First-principles data

La4GeP2(010) slab (Cmcm, orthorhombic), thickness t = 13.7 Å by r2SCAN+SOC -> vacuum work function 2.8 eV
AgGaTe2(010) slab (P21/c, monoclinic), thickness t = 4.1 Å by SOGGA (remark: doubtful: it includes the strain energy of another functional's geometry) -> surface energy σ 0.3 J/m²
KMgSbBr4Cl2 (C2, monoclinic) by r2SCAN -> G_VRH 6.14 GPa, VRH-averaged elastic modulus E 16.29 GPa, ΔE_mix vs. P312 KMgSbCl6 and P312 KMgSbBr6 -0.350 meV per atom, ν_VRH 0.328, aggregate compressional wave velocity V_P 2.726 km s⁻¹, polycrystalline shear wave velocity 1.381 km s⁻¹
In3GaN4(11-20) slab (R-3m, rhombohedral), thickness t = 6.4 Å by PBEsol -> surface energy σ 1.5 J/m²
Zr2PdNiGe4 (Pm), Si substituting for Ge (next to 3 Ge, 2 Ni, 2 Pd and 2 Zr), 1 in 16 by r2SCAN -> cell parameter a 5.510 angstrom, length of lattice vector b 3.985 angstrom, cell length c 6.159 angstrom, mean dopant–neighbour distance over the 9 closest atoms 2.732 angstrom, relative variation of the volume per atom -0.781 %
K2HOCl(100) slab (P21/m, monoclinic), thickness t = 12.1 Å by TM (remark: doubtful: it includes the strain energy of another functional's geometry) -> surface energy σ 0.3 J/m²
AlGaTe5 (I-4, tetragonal) by PET-OMat-S (machine-learned potential) -> G_VRH 16.48 GPa, VRH-averaged elastic modulus E 35.93 GPa, Γ-point frequency of the computational cell's topmost phonon branch 312.2 cm^-1, ΔE_mix vs. I4/m Ga2Te5 and I4/m Al2Te5 0.387 meV per atom, ν_VRH 0.090, aggregate compressional wave velocity V_P 2.676 km s⁻¹
AlN (P42/mnm) by HLE17 -> theoretical direct band gap 4.633 eV [experimental value: AlN (F-43m): smallest direct gap 5.93 eV (film, spectroscopic ellipsometry)]
NbMoHf2O8 (C222) by r2SCAN -> maximum spin magnetic moment on a single atom 2.401 Bohr magnetons
SrCaSn (P31m, trigonal) by HSE12s -> theoretical maximum gap around the Fermi energy 0.263 eV, theoretical electronic gap between occupied and empty levels 0.263 eV
Mg2RhSi (P63/mmc), (10-10) surface, 7.2 Å film by LDA (remark: doubtful: it includes the strain energy of another functional's geometry) -> surface energy σ 1.8 J/m²
Sr2CaAg2Al7 (C2/m, monoclinic) by r2SCAN+SOC -> electronic density of states near the Fermi level (within about 0.4 eV) 0.380 states/eV per atom
BaRh2Sb (R-3m, rhombohedral) by r2SCAN -> mean atomic volume 25 Å^3/atom
In3AlPAs3 (Pmm2, orthorhombic), Ga substituting for Al, on 1 of 4 sublattice sites by MACE-MPA-0+D3(BJ) (machine-learned potential) -> substitution energy E_sub 0.3 eV
LaPdGe2Si(100) slab (I4mm, tetragonal), thickness t = 4.4 Å by HSE06 (remark: doubtful: it includes the strain energy of another functional's geometry) -> surface energy σ 0.9 J/m²
CsLiMgS2 (C2/m), Te substituting for S (5-fold site), 1 in 12 by M11 -> theoretical maximum gap around the Fermi energy 7.895 eV, theoretical electronic gap between occupied and empty levels 7.895 eV
Pd6Zn2B, (111)-oriented film, ≈9-Å-thick layer with the outermost Pd substituted by Ni, indices in the ordered crystal's lattice basis by HSE12s -> theoretical VBM–CBM gap 0.0 eV
RbZnP (P-6m2), (11-20) surface, 6.1 Å film by r2SCAN -> surface energy σ 0.5 J/m²
W (Pm-3n), Cd substituting for W (14-fold site), 1 in 32 by r2SCAN+SOC -> electronic density of states near the Fermi level (within about 0.4 eV) 0.392 states/eV per atom
Mg19Sn2In3 (P1, triclinic), pair in the far arrangement by HSE06 (remark: doubtful: it includes the strain energy of another functional's geometry) -> pair binding energy (negative = bound) -0.126 eV
Nb2B3(001) slab (Cmcm, orthorhombic), thickness t = 6.2 Å by r2SCAN -> vacuum work function 4.3 eV
ScHfCu (P4/nmm) by N12 -> mean atomic volume 19 Å^3/atom
Y2InAlN4 (Pm, monoclinic), Si substituting for Al, on 1 of 4 sublattice sites by r2SCAN (remark: doubtful) -> substitution energy E_sub 1.1 eV
SrBeAsH (P4/nmm), neutral O interstitial, 32-atom cell by MVS -> theoretical maximum gap around the Fermi energy 1.810 eV, theoretical electronic gap between occupied and empty levels 1.810 eV